Simulation summary

We ran DFT (PBEsol) on HfNb [R-3m] and found that its near-Fermi-level density of states (DOS, window half-width ≈ 0.2 eV) is 1.419 states/eV per atom, its Fermi velocity averaged over the Fermi surface is 4.942 10⁵ m/s and its relative energy vs. the C2/m polymorph is 40.30 meV atom⁻¹. When MgHfHg6 [P-6m2] (-1.5% uniaxial strain along [0001]) is calculated with r2SCAN meta-GGA, the near-Fermi-level density of states (DOS, window half-width ≈ 0.2 eV) is 0.443 states/eV per atom, the strain energy is 0.873 meV atom⁻¹ and the stress along the uniaxial loading direction (positive for tension) is -0.933 GPa. When Si4C3Ge [P-43m] is calculated with DFT-LDA (remark: doubtful), the near-Fermi-level density of states (DOS, window half-width ≈ 0.2 eV) is 0.113 states/eV per atom. We ran revPBE on CoCuAl [I4mm] (remark: doubtful) and found that its near-Fermi-level density of states (DOS, window half-width ≈ 0.2 eV) is 0.505 states/eV per atom. We ran DFT-LDA on Pt3SSe5 [R3] (remark: doubtful) and found that its near-Fermi-level density of states (DOS, window half-width ≈ 0.2 eV) is 0.228 states/eV per atom. When TiMoS2Se2 [P3m1] is calculated with DFT (PBE) (remark: doubtful), the near-Fermi-level density of states (DOS, window half-width ≈ 0.2 eV) is 0.207 states/eV per atom. When a sheet of MoPtSe2Te2 is calculated with DFT (PBEsol), the near-Fermi-level density of states (DOS, window half-width ≈ 0.2 eV) is 0.650 states/eV per atom. We ran DFT-LDA on NiIn3 [Pm-3m] and found that its near-Fermi-level density of states (DOS, window half-width ≈ 0.2 eV) is 0.467 states/eV per atom, its Fermi velocity averaged over the Fermi surface is 8.946 10⁵ m/s and its relative energy vs. the Immm polymorph is 272.2 meV atom⁻¹. When ZrRuB [P-62m] is calculated with DFT (PBE), the near-Fermi-level density of states (DOS, window half-width ≈ 0.2 eV) is 0.265 states/eV per atom. When Ta3Mo5 [Pmmm] is calculated with AM05, the near-Fermi-level density of states (DOS, window half-width ≈ 0.2 eV) is 0.536 states/eV per atom. When MnO (manganous oxide) [P4_2/mmc] is calculated with r2SCAN meta-GGA (remark: not the ground state), the near-Fermi-level density of states (DOS, window half-width ≈ 0.2 eV) is 0.448 states/eV per atom, the Fermi velocity averaged over the Fermi surface is 3.285 10⁵ m/s, the spin polarisation near the Fermi level is 31.91 % and the maximum atom-resolved spin moment is 3.649 μB. Measurements on MnO (rocksalt with rhombohedral distortion below the Neel temperature, Fm-3m) find an ordered moment of 4.892 μB (for Mn). When Cu2Co3Ni3 [R-3m] is calculated with DFT (PBEsol), the near-Fermi-level density of states (DOS, window half-width ≈ 0.2 eV) is 1.381 states/eV per atom, the spin polarisation near the Fermi level is -76.52 % and the maximum atom-resolved spin moment is 1.833 μB.